* C12H8O4S4 in No. 20: r2SCAN+D3(BJ)-ATM volume 10.9 Å³/atom; vs experiment: volume 11.22 Å³/atom (293 K, diffraction)
* CsAgAu2Se2 in No. 12, +1.6% biaxial strain in the (001) plane, other dimensions held: hybrid DFT (HSE06) mean electron mass 0.40 m_e
* Sc4AsTeSe3 in No. 2, P-1 order with 39% unlike pairs: r2SCAN+SOC (remark: doubtful: it includes the strain energy of another functional's geometry) energy of formation -1.71 eV/atom
* PtCo2Ge4 in No. 166: MACE-MPA-0 (machine-learned potential) energy of formation -0.27 eV/atom
* Be3ZnTe3S in No. 46: mTASK calculated band gap 2.63 eV
* GdZn2SiGe in No. 129: DFT (PBEsol) density 7.303 g/cm³, mean distance to the nearest neighbour 2.600 Å, lattice constant a 4.010 Å, lattice constant c 11.00 Å
* Hg2Zn2SSe3 in R3m: Stillinger-Weber (force field) shear modulus (Hill average) 24.18 GPa, Young's modulus (Hill average) 64.41 GPa, elastic constant C11 101.1 GPa, elastic constant C12 49.21 GPa, elastic constant C13 43.36 GPa, elastic constant C33 100.7 GPa
* naphthalene (C10H8), at 1 GPa: r2SCAN+D3(BJ) mean electron mass 2.89 m_e
* TaFeCo4 in F-43m: DFT (LDA) (remark: doubtful: it includes the strain energy of another functional's geometry) energy of formation -0.14 eV/atom
* ZrTeSe in No. 1, P1 order with 58% unlike pairs: DFT (PBEsol) volume 23.3 Å³/atom
* Ag3TlHfS4 in P-43m: DFT (PBEsol) lowest optical phonon at the zone centre (negative if imaginary) 41.78 cm⁻¹, mean electronic relative permittivity 5.966, long-wavelength refractive index (mean over directions) 2.442, birefringence (extraordinary less ordinary index) 0.000
* TiVNbN3 in No. 156: DFT (PBEsol) (remark: doubtful) density of states within about 0.2 eV of the Fermi level 0.556 states/eV per atom